{"compound": "(010) Al4GaP4As surface", "space_group": "Cm", "system": "5.8 Å film", "method": "TASK", "theoretical lowest direct bandgap [eV]": 1.260}
{"compound": "(100) Ag3RbSe2 surface", "space_group": "C2/m", "system": "15.0 Å film", "method": "hybrid DFT (HSE06)", "theoretical lowest direct bandgap [eV]": 0.852}
{"compound": "NaSbS2", "system": "thin film exposing the (001) face, about 11 Å thick, with Li for the outermost Na", "method": "hybrid DFT (HSE06)", "theoretical lowest direct bandgap [eV]": 0.982}
{"compound": "BSe", "space_group": "R-3m", "system": "2D slab, 2 layers", "method": "r2SCAN+rVV10", "theoretical lowest direct bandgap [eV]": 3.277}
{"compound": "Te2As2S", "space_group": "R-3m", "system": "sheet, 2 layers", "method": "r2SCAN+rVV10", "theoretical lowest direct bandgap [eV]": 1.028}
{"compound": "(010) GaIn4As3Sb2 surface", "space_group": "Cm", "system": "6.6 Å film", "method": "hybrid DFT (HSE06)", "theoretical lowest direct bandgap [eV]": 1.162}
{"compound": "Al5P2Sb3", "space_group": "I-4m2", "system": "(100) surface, 8.3 Å film", "method": "DFT (LDA)", "theoretical lowest direct bandgap [eV]": 0.792}
{"compound": "SnNaF2Cl", "space_group": "P21/m", "method": "HISS", "theoretical lowest direct bandgap [eV]": 5.132}
{"compound": "(11-20) CuLi3Cl4 surface", "space_group": "R3m", "system": "9.5 Å film", "method": "DFT-PBEsol", "theoretical lowest direct bandgap [eV]": 2.493}
{"compound": "(11-20) Al2AsSb surface", "space_group": "P3m1", "system": "6.3 Å film", "method": "hybrid DFT (HSE06)", "theoretical lowest direct bandgap [eV]": 1.307}
{"compound": "(100) ReLaK2N4 surface", "space_group": "I-4", "system": "15.2 Å film", "method": "hybrid DFT (HSE06)", "theoretical lowest direct bandgap [eV]": 2.597}
{"compound": "CsBeF3", "space_group": "P212121", "system": "(100) surface, 4.8 Å film", "method": "hybrid DFT (HSE06)", "theoretical lowest direct bandgap [eV]": 8.310}
{"compound": "GaZnCuSe3", "space_group": "Cm", "method": "HISS", "theoretical lowest direct bandgap [eV]": 1.616}
{"compound": "Zn3Sr2O5", "system": "thin film exposing the (010) face, about 8 Å thick (on the ordered crystal's own axes), with Hg for the outermost Zn", "method": "vdW-DF-cx", "theoretical lowest direct bandgap [eV]": 0.998}
{"compound": "(010) Sn2HfGeO8 surface", "space_group": "Cmmm", "system": "10.0 Å film", "method": "LAK", "theoretical lowest direct bandgap [eV]": 1.978}
{"compound": "Mg2Zn3SSe4", "space_group": "Cm", "method": "hybrid DFT (HSE06)", "theoretical lowest direct bandgap [eV]": 2.865}
{"compound": "(010) NbScSr2O6 surface", "space_group": "P21/c", "system": "8.5 Å film", "method": "hybrid DFT (HSE06)", "theoretical lowest direct bandgap [eV]": 4.439}
{"compound": "TiCaF6", "system": "thin film exposing the (001) face, about 8 Å thick, with H for the outermost F", "method": "hybrid DFT (HSE06)", "theoretical lowest direct bandgap [eV]": 4.519}
{"compound": "(110) SnZrS4 surface", "space_group": "Imma", "system": "10.3 Å film", "method": "HSE03", "theoretical lowest direct bandgap [eV]": 1.766}
{"compound": "(11-20) Cu2Ca2PAs surface", "space_group": "P-6m2", "system": "8.1 Å film", "method": "N12-SX", "theoretical lowest direct bandgap [eV]": 1.421}
{"compound": "Sr2SnS3", "space_group": "C2/c", "system": "(001) surface, 7.9 Å film", "method": "DFT-PBEsol", "theoretical lowest direct bandgap [eV]": 1.985}
{"compound": "(11-20) Zn2CdS2Se surface", "space_group": "R3m", "system": "3.9 Å film", "method": "hybrid DFT (HSE06)", "theoretical lowest direct bandgap [eV]": 3.617}
{"compound": "PbClI", "space_group": "P3m1", "system": "2D slab, 4 layers", "method": "HSE12", "theoretical lowest direct bandgap [eV]": 3.588}
{"compound": "YLi2O6I", "space_group": "R-3", "method": "DFT-PBEsol", "theoretical lowest direct bandgap [eV]": 3.064}
{"compound": "(100) Sc4GeO8 surface", "space_group": "C2/m", "system": "10.1 Å film", "method": "r2SCAN+D3(BJ)-ATM", "theoretical lowest direct bandgap [eV]": 4.499}
{"compound": "WSSe", "space_group": "Pmma", "system": "2D slab, 2 layers", "method": "HSE06+D3(BJ)", "theoretical lowest direct bandgap [eV]": 2.027, "reciprocal of the direction-averaged inverse hole effective mass [m_0]": 0.984, "expt.": "WSSe (alloy, P63/mmc): optical gap 1.77 eV (1 layer, micro-photoluminescence peak)"}
{"compound": "Li4ZnN2", "space_group": "R-3m", "system": "(11-20) surface, 3.6 Å film", "method": "hybrid DFT (HSE06)", "theoretical lowest direct bandgap [eV]": 1.970}
{"compound": "Hg2STe", "space_group": "I-42d", "system": "(110) surface, 6.6 Å film", "method": "N12-SX", "theoretical lowest direct bandgap [eV]": 1.499}
{"compound": "Sn3TeSe8", "space_group": "R-3m", "method": "HSE06+D3(BJ)", "theoretical lowest direct bandgap [eV]": 1.220}
{"compound": "ZnAlSbTe", "space_group": "R3m", "system": "(11-20) surface, 8.7 Å film", "method": "HSE12", "theoretical lowest direct bandgap [eV]": 2.571}
{"compound": "(10-11) ScYO3 surface", "space_group": "R-3", "system": "9.1 Å film", "method": "hybrid DFT (HSE06)", "theoretical lowest direct bandgap [eV]": 4.272}
{"compound": "HgZn2S2Se", "space_group": "P3m1", "system": "(11-20) surface, 7.9 Å film", "method": "HISS+SOC", "theoretical lowest direct bandgap [eV]": 2.826}